Calculated properties

rigid-ion Morse (force field) predicts that Ba₃SrSn₂O₈ [Amm2] (remark: without LO-TO splitting) has an ω_max(Γ) of 818 1/cm. DFT (PBE) gives AlN (aluminum nitride) (remark: without LO-TO splitting) an ω_max(Γ) of 708 1/cm. In experiments on AlN (F-43m), the highest zone-centre phonon is 646 cm⁻¹ (film, infrared spectroscopic ellipsometry).